{"formula": "trigonal Mg2Hg4SSe5", "sg": "P3m1", "case": "biaxially strained by -3% in the (0001) plane", "xc": "r2SCAN meta-GGA", "volume [Å^3/atom]": 27}
{"formula": "tetragonal Ca3Cu2O4Cl2", "sg": "I4/mmm", "xc": "PET-OMat-S (machine-learned potential)", "volume [Å^3/atom]": 15}
{"formula": "Au3Cu4Si", "sg": "P4/mmm", "case": "at 9 GPa", "xc": "DFT (PBEsol)", "volume [Å^3/atom]": 13}
{"formula": "tetragonal Fe3Pt12Al", "sg": "P4/mmm", "xc": "MACE-MPA-0 (machine-learned potential)", "volume [Å^3/atom]": 15}
{"formula": "tetragonal TiPt", "sg": "P4/nmm", "xc": "DFT (PBEsol)", "volume [Å^3/atom]": 16, "experiment": "TiPt (Pm-3m): volume = 16.26 Å³/atom (diffraction)"}
{"formula": "tetragonal Sr4Zn", "sg": "I4/mmm", "case": "biaxially strained by +1.2% in the (100) plane", "xc": "DFT-LDA", "volume [Å^3/atom]": 37}
{"formula": "orthorhombic ScZr2In3", "sg": "Cmmm", "xc": "DFT (PBEsol)", "volume [Å^3/atom]": 21}
{"formula": "tetragonal ordered Ge0.125Si0.875", "sg": "P-4m2", "xc": "r2SCAN meta-GGA", "volume [Å^3/atom]": 20}
{"formula": "tetragonal RhSn2", "sg": "I4/mcm", "xc": "MACE-MPA-0 (machine-learned potential)", "volume [Å^3/atom]": 20, "experiment": "volume = 19.25 Å³/atom (diffraction)"}
{"formula": "tetragonal WNi2", "sg": "I4/mmm", "xc": "DFT (PBEsol)", "volume [Å^3/atom]": 12}
{"formula": "Cd2Mg3Se5", "sg": "I-4m2", "xc": "DFT (PBEsol)", "volume [Å^3/atom]": 27}
{"formula": "L11 PtCu", "xc": "OFR2", "volume [Å^3/atom]": 13}
{"formula": "monoclinic FeCo3Pd3", "sg": "Cm", "xc": "PET-OMat-S (machine-learned potential)", "volume [Å^3/atom]": 13}
{"formula": "tetragonal MoSiC2", "sg": "P-4m2", "xc": "r2SCAN meta-GGA", "volume [Å^3/atom]": 12}
{"formula": "rhombohedral Hg3Be2S5", "sg": "R3m", "xc": "PET-OMat-S (machine-learned potential)", "volume [Å^3/atom]": 22}
{"formula": "monoclinic SbAlCl6", "sg": "C2/m", "case": "biaxially strained by +0.5% in the (010) plane", "xc": "HSE06+D3", "volume [Å^3/atom]": 32}
{"formula": "cubic Sr2MnReO6", "sg": "Fm-3m", "case": "at p = 16 GPa", "xc": "BEEF-vdW", "remark": "doubtful", "volume [Å^3/atom]": 11}
{"formula": "orthorhombic TbPtC2", "sg": "Amm2", "case": "-1% [100] uniaxial strain", "xc": "DFT (PBEsol)", "volume [Å^3/atom]": 13}
{"formula": "orthorhombic In6AlGaSb8", "sg": "Amm2", "xc": "MACE-MPA-0 (machine-learned potential)", "volume [Å^3/atom]": 34}
{"formula": "tetragonal La2RhIn4Ge2", "sg": "I4/mmm", "xc": "r2SCAN+D3(BJ)+SOC", "volume [Å^3/atom]": 24}
{"formula": "tetragonal Ni3Ir4", "sg": "I4/mmm", "xc": "DFT (PBEsol)", "volume [Å^3/atom]": 13}
{"formula": "monoclinic HfCr3C2N2", "sg": "C2/m", "xc": "HISS", "volume [Å^3/atom]": 9}
{"formula": "Ru2RhAl", "sg": "P4/mmm", "xc": "r2SCAN meta-GGA", "volume [Å^3/atom]": 14}
{"formula": "Nb2Mo2AgCu3", "sg": "P4mm", "case": "+1.6% biaxial strain in the (001) plane", "xc": "r2SCAN meta-GGA", "volume [Å^3/atom]": 16}